Computed values

We ran vdW-DF3-opt1 on a neutral H interstitial in Ti5Ir3 [P63/mcm] (32-atom cell, from the pure elements) (remark: doubtful: it includes the strain energy of another functional's geometry) and found that its formation energy is -0.83 eV. We ran LDA on neutral antisite Sb on the Ga sublattice (site 2 of 2) in GaAlSb$_{2}$ [P$\bar{4}$m2] (cell size N$_{atoms}$ = 48) and found that its computed gap between filled and empty levels is 0.000 eV. We ran PBEsol+DMFT on TiCo2Si [Fm-3m] and found that its largest lasting moment of a d shell in the paramagnet is 0.443 μB, its largest instantaneous moment of a d shell is 1.417 μB and its mass enhancement of the quasiparticles is 1.776. We ran rev-vdW-DF2 on NaCl and found that its computed band gap is 5.08 eV. As measured, it has a band gap of 8.5 eV (rock-salt, approximate). We ran PBEsol on Lu$_{3}$Au$_{5}$ [P$\bar{6}$2m] and found that its elastic Debye temperature is 203.6 K. We ran HSE06 on the (110) Sr$_{2}$SnS$_{3}$ surface [C2/c] (slab thickness = 10.8 Å) (remark: doubtful: it includes the strain energy of another functional's geometry) and found that its surface energy is 0.55 J/m². When a neutral vacancy on the C sublattice (site 3 of 3) in HfZr$_{4}$C$_{5}$ [C2/m] (30-atom host supercell, chemical potentials taken from the elemental phases) is calculated with MACE-MPA-0 (machine-learned potential), the formation energy is 1.04 eV. When a neutral vacancy on the Ti sublattice in a sheet of ZrTi$_{2}$Sn$_{2}$Se$_{10}$ (cell size N$_{atoms}$ = 30) is calculated with LDA (remark: doubtful), the work function is 5.76 eV. When a neutral vacancy on the Ir sublattice (next to 2 Ir, 8 Nb and 2 Rh) in Nb$_{4}$Ir$_{3}$Rh [Pmmm] (cell size N$_{atoms}$ = 32) is calculated with r2SCAN+SOC, the density of states within about 0.4 eV of the Fermi level is 0.824 states/eV per atom. When a Sn substitutional on Al (14-fold site) in CaCu$_{4}$Al$_{8}$ [C2/m] (1/16 substitution) is calculated with r2SCAN, the lattice constant a is 10.28 Å, the lattice constant b is 8.784 Å, the lattice constant c is 5.136 Å, the mean distance from the doped site to its 14 nearest neighbours is 2.962 Å and the change in volume per atom is 2.304 %. We ran r2SCAN on the (10$\bar{1}$0) NbMoCo$_{4}$ surface [P$\bar{3}$m1] (slab thickness = 8.1 Å) (remark: doubtful) and found that its work function is 4.27 eV. We ran PBEsol on a Ga substitutional on Mg (site 1 of 2) in Mg$_{3}$CdO$_{4}$ [Pmn2$_{1}$] (1/12 substitution) and found that its substitution energy is 1.96 eV. We ran PET-OMat-S (machine-learned potential) on BaSrMgHgN [Pmmm] and found that its formation energy is -0.44 eV per atom. We ran HISS on NaLi$_{2}$LaP$_{2}$ [P$\bar{3}$m1] and found that its computed band gap is 1.42 eV. When a neutral Ti vacancy (11-fold site) in Ti2Fe3As2 [R3m] (28-atom cell) is calculated with r2SCAN (remark: doubtful: the moment doesn't fit the electron count, so bands are partly filled on this k-mesh), the net spin moment of the cell is 16.57 μB and the largest spin moment on one atom is 2.541 μB. When a neutral Cu vacancy in Y3PdCu2 [P4/mmm] (24-atom cell) is calculated with r2SCAN, the mean outward shift of the defect site's first shell of neighbours is -0.001 Å and the largest shift of a host atom is 0.044 Å. When neutral antisite Se on the S sublattice (site 2 of 2) in Pb$_{8}$S$_{4}$Se$_{3}$Te [P$\bar{1}$] (32-atom host supercell, chemical potentials taken from the elemental phases) is calculated with PET-OMat-S (machine-learned potential), the formation energy is -0.02 eV. We ran PBEsol on the (100) surface of Zn2AlNO2 [Cmc21] (9.5 Å film) and found that its electron affinity is 3.75 eV. When a Ca substitutional on Sr in Sr$_{4}$SbAs [P4/mmm] (1/16 substitution) is calculated with r2SCAN, the substitution energy is 0.10 eV. We ran r2SCAN on a neutral vacancy on the Hf sublattice in Y$_{2}$HfN$_{3}$ [I4/mmm] (30-atom host supercell, chemical potentials taken from the elemental phases) and found that its formation energy is 2.90 eV. When V$_{5}$S$_{8}$ [C2/m] is calculated with r2SCAN+rVV10, the density of states within about 0.4 eV of the Fermi level is 0.423 states/eV per atom, the spin polarisation near the Fermi level is 69.43 % and the largest spin moment on one atom is 1.923 μB. Experiment gives V5S8 (C2/m) an ordered moment of 1.5 μB (for V, neutron diffraction). We ran r2SCAN-L on a freestanding sheet of SnZnSe$_{2}$ [P6$_{3}$mc] (number of layers: 2) (remark: doubtful) and found that its ionization potential is 6.26 eV. When a (110)-oriented slab of K$_{2}$CuO$_{2}$ (about 11 Å thick, orientation given in the ordered crystal's axes, with cobalt in place of the outermost copper) is calculated with r2SCAN, the net magnetic moment is 0.40 μB per atom. When a neutral O vacancy (4-fold site) in KBO2 [R-3c] (48-atom cell, from the pure elements) is calculated with r2SCAN, the formation energy is 5.74 eV.